Computed values

crystal & space group & system & theory & remark & result & experimental value \\
\hline
AgAu$_{2}$Sn & F$\bar{4}$3m, cubic & - & PBEsol & - & mean atomic volume 18.5 Å³ per atom & - \\
AuAg$_{2}$Bi$_{2}$ & Cmce, orthorhombic & - & PBEsol & - & mean atomic volume 22.6 Å³ per atom & - \\
WSeS & P$\bar{6}$m2, hexagonal & - & GFN1-xTB (tight binding) & - & mean atomic volume 17.9 Å³ per atom & - \\
LaIrSi3 & I4mm & - & PET-MAD-S 1.6 (machine-learned potential) & - & heat of formation -0.90 eV atom⁻¹ & - \\
PdPtPI & P3m1 & on the lattice of PdPtAsI & r2SCAN & - & mean NN distance 2.626 Å; mean bond length between the P site and its 6 nearest neighbours 2.564 Å & - \\
SiO$_{2}$ & P1, triclinic & - & non-SCC DFTB (tight binding) & - & mean atomic volume 16.2 Å³ per atom & volume = 14.74 Å³/atom (diffraction) \\
Bi$_{2}$Sb$_{2}$S$_{3}$Te$_{3}$ & R3m, rhombohedral & - & LDA & - & frequency of the lowest Γ-point optical mode (negative values denote imaginary frequencies) 21.33 cm^-1 & - \\
TiMn$_{2}$NbO$_{8}$ & Cmmm, orthorhombic & - & PBEsol & not the ground state & mean density of states in a window of roughly ±0.4 eV centred on E$_{F}$ 0.390 states/eV per atom; spin polarisation in the vicinity of the Fermi level -39.83 % & - \\
Sr$_{2}$CdCr$_{2}$O$_{7}$ & C2/c, monoclinic & - & PBE+U & - & net magnetization 0.33 μ_B/atom & - \\
TiGe$_{3}$O$_{8}$ & C2/m, monoclinic & +2% biaxial strain in the (010) plane & r²SCAN+rVV10 & - & CBM effective mass 1.28 mₑ & - \\
Fe2AgF6 & P42nm & - & PBE+U & - & largest atomic spin magnetic moment 4.400 Bohr magnetons & - \\
Ti$_{2}$TaRu$_{3}$ & Cmmm, orthorhombic & - & PET-OMAD-S (machine-learned potential) & - & bulk modulus 223 GPa & - \\
ZrCu$_{2}$Cd & Fm$\bar{3}$m, cubic & - & WC & - & mean density of states in a window of roughly ±0.2 eV centred on E$_{F}$ 0.344 states/eV per atom; average Fermi velocity 5.556 10⁵ m/s & - \\
YAlInN3 & P3m1 & - & PET-MAD-S 1.6 (machine-learned potential) & - & frequency of the lowest Γ-point optical mode (negative values denote imaginary frequencies) 116.6 cm^-1 & - \\
hexagonal LiO & P6$_{3}$/mmc, hexagonal & +1% uniaxial strain along [11-20], other dimensions held & HSE06@PBE & - & calculated smallest direct gap 4.440 eV & unstrained LiO (P63/mmc): optical gap = 3.0 eV (powder, 295 K, UV/Vis diffuse reflectance) \\
Si6C5Ge & P31m & - & HSE06 & - & calculated bandgap 2.31 eV & - \\
InGaSe$_{2}$ & R3m, rhombohedral & +3.6% uniaxial strain along [11-20], other dimensions held & PBE+D3(BJ) & - & strain energy per atom 7.164 meV atom⁻¹; uniaxial stress (tension positive) 2.449 GPa & - \\
Ba$_{2}$MnHgS$_{4}$ & P4/mmm, tetragonal & - & PBE & - & bulk modulus 23 GPa & - \\
ScAlO$_{3}$ & R3c, rhombohedral & +2% uniaxial strain along [1-100] & MACE-MPA-0+D3(BJ) (machine-learned potential) & - & mean atomic volume 9.9 Å³ per atom & unstrained ScAlO3 (Pnma): volume = 9.30 Å³/atom (293 K, diffraction) \\
Cs$_{2}$AgBiF$_{6}$ & Fm$\bar{3}$m, cubic & - & LDA & - & calculated smallest direct gap 3.220 eV & - \\
Sc3In2N5 & C2/m & - & PET-OMAD-S (machine-learned potential) & - & mean atomic volume 11.7 Å³ per atom & - \\
SrGa$_{4}$ & I4/mmm, tetragonal & - & SevenNet-0 (machine-learned potential) & - & mean atomic volume 21.9 Å³ per atom & volume = 21.19 Å³/atom (diffraction) \\
Sr$_{3}$HfZr$_{2}$O$_{9}$ & P4/mmm, tetragonal & - & CHGNet 0.3.0 (machine-learned potential) & - & mean atomic volume 14.6 Å³ per atom & - \\
Co$_{2}$Ni$_{5}$Al$_{7}$ & P2/m, monoclinic & - & PBE & - & mean density of states in a window of roughly ±0.4 eV centred on E$_{F}$ 0.501 states/eV per atom & - \\
Zr$_{4}$GeSb$_{7}$ & Pm, monoclinic & +1.6% biaxial strain in the (001) plane & r2SCAN & - & mean atomic volume 24.1 Å³ per atom & - \\
NbWSi$_{4}$ & Amm2, orthorhombic & - & PET-OMat-S (machine-learned potential) & - & G$_{Hill}$ 71.84 GPa; Hill-averaged Young's modulus 189.2 GPa & - \\
MoP & P$\bar{6}$m2, hexagonal & -2% uniaxial strain along [11-20] & PBE & - & mean atomic volume 14.5 Å³ per atom & unstrained MoP (P-6m2): volume = 14.35 Å³/atom (diffraction) \\
cubic spinel ZnGa$_{2}$O$_{4}$ & - & +2% uniaxial strain along [111] & PBEsol & - & strain energy per atom 3.210 meV atom⁻¹; uniaxial stress (tension positive) 5.675 GPa & - \\
BrF$_{3}$ & Cmc2$_{1}$, orthorhombic & +3% uniaxial strain along [001] & r²SCAN+D3(BJ) & - & m$_{h}$* (harmonic average over directions) 1.874 mₑ; strain energy per atom 0.904 meV atom⁻¹; uniaxial stress (tension positive) 0.750 GPa & - \\
HfTa$_{5}$C$_{6}$ & P$\bar{3}$m1, trigonal & +2.4% uniaxial strain along [0001] & PET-OMat-S (machine-learned potential) & - & mean atomic volume 11.5 Å³ per atom & - \\
Ti$_{5}$SnN$_{6}$ & C2/m, monoclinic & +1.5% biaxial strain in the (001) plane & PBE & - & maximum first-shell bond length around titanium 2.326 Å; relative change in the (001) interplanar spacing -1.022 % & - \\
WMoS$_{2}$Se$_{2}$ & P$\bar{3}$m1, trigonal & +0.5% uniaxial strain along [1-100] & PET-MAD-S 1.6+D3(BJ) (machine-learned potential) & - & strain energy per atom 0.313 meV atom⁻¹; uniaxial stress (tension positive) 1.008 GPa & - \\